Computed values

Q: What does r2SCAN give for PuCrRbO6 in P21?
A: The electron mass (along b) is 5.2 m_e, the electron mass (at 22° from a) is 19 m_e and the electron mass (at 8° from [101]) is 30 m_e.

Q: What does r2SCAN give for Ru2Tm5 in C2/c?
A: The field gradient Vzz (Ru) is 4.81 ×10²¹ V/m², the field gradient's asymmetry (Ru) is 0.54, the quadrupole coupling size (Ru) is 53.5 MHz and the highest NQR line (Ru) is 15.3 MHz.

Q: What does r2SCAN give for Sn2ZnPdBa in P4/nmm?
A: The bulk modulus is 62 GPa.

Q: What does r2SCAN give for Zn2AuY6 in Immm?
A: The colour CIELAB (L*) is 80, the colour CIELAB (a*) is 0.00, the colour CIELAB (b*) is 5 and the colour CIELAB (C*) is 5.

Q: What does GW (G0W0@r2SCAN) give for ordered In0.5Al0.5As in R3m?
A: The calculated least direct gap is 1.56 eV, the quasiparticle weight at valence top is 0.77, the quasiparticle weight at conduction bottom is 0.79, the calculated band gap with spin-orbit coupling is 1.46 eV and the calculated least direct gap with spin-orbit coupling is 1.46 eV.

Task: estimate the r2SCAN+rVV10 result for 2H-niobium diselenide.
Answer: field gradient Vzz (Nb) -7.68 ×10²¹ V/m², field gradient's asymmetry (Nb) 0.00, quadrupole coupling size (Nb) 59.4 MHz, highest NQR line (Nb) 9.91 MHz, field gradient Vzz (Se) -5.92 ×10²¹ V/m² and field gradient's asymmetry (Se) 0.00
In the lab, it shows a quadrupole coupling of 62 MHz (for Nb, roughly, for ⁹³Nb, above the charge-density-wave transition, by nuclear magnetic resonance).

Task: estimate the r2SCAN+rVV10 shifted to the HSE06 gap result for MgTe (magnesium telluride) in R-3m.
Answer: refractive index at 589 nm (across c) 2.32 and refractive index at 589 nm (along c) 2.28

Q: What does r2SCAN give for AlZnTi2 in P4/mmm?
A: The states at the Fermi level is 0.45 per eV per atom.

Q: What does r2SCAN give for Hf2ZrMn in Cmcm?
A: The plasma frequency is 2.41 eV, the rms Fermi velocity is 2.66 ×10⁵ m/s, the resistivity times mean free path is 24.2 ×10⁻¹⁶ Ω m², the lowest plasma frequency is 1.27 eV, the highest plasma frequency is 3.59 eV and the resistivity times mean free path along best axis is 11.4 ×10⁻¹⁶ Ω m².

Q: What does r2SCAN give for Ni9Fe2Ta in P4/mmm?
A: The shear modulus is 109 GPa, the Young's modulus is 280 GPa, the Poisson ratio is 0.29, the density is 10.1 g/cm³, the hydrostatic bulk modulus is 221 GPa and the universal anisotropy index is 0.62.

Task: estimate the r2SCAN+rVV10 result for BaCu2Te2Se6 in P-1.
Answer: electron effective mass 0.49 m_e

Q: What does r2SCAN give for PtPd2Co4 in Cmmm?
A: The nearest neighbours (Co–Co) is 2.45 Å, the nearest neighbours (Co–Pd) is 2.62 Å and the nearest neighbours (Pt–Pt) is 2.64 Å.